vdW-DF-cx predicts that Ru4Ge3Sn (R3) (remark: doubtful: the gap is so narrow that the bands may be crossed or inverted) has a calculated lowest direct band-gap energy E_dir of 0.145 eV.

GGA-PBE gives ZnTiO3 (Pm-3m) (remark: doubtful) a density of states N(E) averaged over approximately E_F ± 0.2 eV of 0.089 states/eV per atom.

r²SCAN predicts that InGa2AlP4 (Pm) has a calculated energy gap of 1.57 eV.

r²SCAN predicts that LiGaSTe (Fmmm) (at a pressure of 1 GPa) has a density ρ of 4.793 g/cm^3, a mean nearest-neighbour distance of 2.587 Å and an avg. NN distance at the Li site (4 neighbors) of 2.509 Å.

HSE06@PBE predicts that an atomically thin sheet of Zr3Se4S2 has a calculated lowest direct band-gap energy E_dir of 2.280 eV.

GGA-PBE predicts that MgZnO2 (R-3m) has a calculated lowest direct band-gap energy E_dir of 2.716 eV. Experimentally, MgZnO2 (alloy, P63mc) has a band gap of 4.5 eV (film).

PBE+U predicts that Eu5Mn2Si6 (R-3m) has a magnetic moment of 2.84 Bohr magnetons per atom.

GGA-PBE predicts that Li2GaAlGe2 (R3m) (applied [11-20]–[0001] shear of +1.8%) has a lowest zone-center optical phonon frequency (negative if imaginary) of 65.17 cm^-1.

r²SCAN predicts that thallous iodide (F-43m) (remark: doubtful: it includes the strain energy of another functional's geometry) has a ΔH_f of -0.72 eV per atom. Experiment gives TlI (Cmcm) a formation enthalpy of -0.644 eV/atom (298 K).

PBE+D3(BJ) gives CdSnO2 (P21/m) (at a pressure of 9 GPa) a volume of 15.2 Å3/atom.

PET-OMAD-S (machine-learned potential) predicts that Y3InN4 (I4/mmm) has a second-order elastic constant C44 of 99.64 GPa, a ν_VRH of 0.234, an aggregate compressional wave velocity V_P of 6.683 km s⁻¹, a v_t (polycrystal) of 3.937 km s⁻¹ and an elastic Debye temperature θ_D of 539.7 K.

PET-OMat-S+D3(BJ) (machine-learned potential) gives Rb2Ni3S4 (Fmmm) (-2.25% axial strain in the [010] direction) an E(ε) − E(0) of 1.864 meV/atom and a uniaxial stress (tension positive) of -1.296 GPa.

WC gives titanium disilicide (Immm) a density of states N(E) averaged over approximately E_F ± 0.2 eV of 0.460 states/eV per atom and a mean Fermi velocity ⟨v_F⟩ of 5.917 10⁵ m/s.

r²SCAN gives FeCoNi2 (Pmma) a density of states N(E) averaged over approximately E_F ± 0.2 eV of 0.563 states/eV per atom, a spin polarization near the Fermi level of -56.85 % and a largest single-site spin moment (m_max) of 2.989 Bohr magnetons.

GGA-PBE gives hexagonal Mn5Si3 (P63/mcm) a magnetic moment of 1.40 Bohr magnetons per atom.

LAK predicts that Ta2VN3 (P-6) (biaxial ε_∥ = -2.25%, (0001) plane) (remark: doubtful) has a density of states N(E) averaged over approximately E_F ± 0.2 eV of 0.149 states/eV per atom.

GGA-PBE predicts that PtMoSe3Te (P3m1) (remark: doubtful: it includes the strain energy of another functional's geometry) has a ΔH_f of -0.26 eV per atom.

GGA-PBE gives CoTiNi2Ge4 (Pm) a density of states N(E) averaged over approximately E_F ± 0.2 eV of 0.570 states/eV per atom.

GGA-PBEsol predicts that Cs2ClBr (P4/mmm) (biaxial ε_∥ = -1.5%, (001) plane) has an out-of-plane strain ε_⊥ for the (001) orientation of 0.811 %.

LDA gives Ti2N2S (Cmc21) a calculated energy gap of 1.33 eV.

WC predicts that Hf3NbO8 (Amm2) (biaxial ε_∥ = +1.5%, (001) plane) (remark: doubtful) has a density of states N(E) averaged over approximately E_F ± 0.4 eV of 0.308 states/eV per atom.

GGA-PBEsol predicts that HfZr2TiO8 (Cm) (-2.4% axial strain in the [100] direction) has a volume of 13.3 Å3/atom.

LDA gives Cd4SnS6 (Cc) (remark: doubtful: it includes the strain energy of another functional's geometry) a ΔH_f of -0.55 eV per atom.

GFN1-xTB (tight binding) predicts that In4P3As (Cm) has a volume of 26.9 Å3/atom.